Simulation summary

NbNiCo2 (P4/mmm)
functional: PBEsol+DMFT
computed energy band gap: 0.0 eV

Hf3C2 (P4/mbm)
functional: DFT (LDA)
remark: doubtful: it includes the strain energy of another functional's geometry
E_f: -0.4 eV per atom

Ba2MnS3 (Pnma)
functional: DFT-HSE06
remark: not the ground state
density: 4.269 g/cm³
average nearest-neighbor distance: 2.671 Å
a-axis length: 12.12 Å
unit-cell edge length b: 4.295 Å
c-axis lattice parameter: 12.73 Å
average of the 4 shortest interatomic distances from the Mn site: 2.438 Å
lab value: a = 8.824, b = 4.341, c = 17.136 Å (25 K, diffraction, on the paper's own axes)

pyrochlore lanthanum stannate, [001] axis strained uniaxially by -1%
functional: revTPSS
hole conductivity effective mass (directional harmonic mean): 1.017 m_e
strain energy Es: 0.964 meV atom⁻¹
tension-positive uniaxial stress: -1.940 GPa

Hf4SnS9Se (P3m1)
functional: SCAN
remark: doubtful: it includes the strain energy of another functional's geometry
E_f: -1.5 eV per atom

SrAlGeH (P3m1), +2% biaxial strain in the (10-10) plane, other dimensions held
functional: DFT-r2SCAN
average nearest-neighbor distance: 2.126 Å

GaSe2 (P1), +1.6% uniaxial strain along [100]
functional: DFT-r2SCAN
conduction-band effective mass: 0.24 m_e

CH2As4 (P1)
functional: PET-OMat-S+D3(BJ) (machine-learned potential)
remark: doubtful: it relaxed to a cell whose proportions differ from the given one's by over 8%
minimum optical phonon frequency ω_min at the Γ point (imaginary modes negative): 45.56 cm⁻¹

WGaBr6 (F-43m)
functional: r2SCAN+SOC
E_f: -0.6 eV per atom

AgFeRh4Al2 (P4/mmm)
functional: optB88-vdW
remark: doubtful: it includes the strain energy of another functional's geometry
E_f: -0.5 eV per atom

8H-zinc sulfide, under biaxial strain of -2.4% in the (11-20) plane
functional: MACE-MPA-0 (machine-learned potential)
strain energy Es: 8.884 meV atom⁻¹
avg. in-plane stress (+ = tension): -2.920 GPa

W3MoO12 (I4mm), under biaxial strain of +2% in the (110) plane
functional: evGW0@PBEsol
computed Eg^dir: 1.362 eV

Sn5Ge10Pb (P3m1), -1% biaxial strain in the (0001) plane
functional: DFT-r2SCAN
remark: doubtful
strain energy Es: 2.377 meV atom⁻¹

C6H14N4O4S2 (P-1)
functional: r2SCAN+D3(BJ)
V/N: 10 Å3/atom
lab value: volume 10.85 Å³/atom (300 K, diffraction)

CoNi3Ag4 (R3m)
functional: MACE-MPA-0 (machine-learned potential)
B0: 123 GPa

Mn3Cu2IrSi6 (C2/m)
functional: DFT-r2SCAN
density: 7.884 g/cm³
average nearest-neighbor distance: 2.434 Å
a-axis length: 8.063 Å
unit-cell edge length b: 5.659 Å
c-axis lattice parameter: 6.283 Å
conventional unit-cell parameter β: 106.4 deg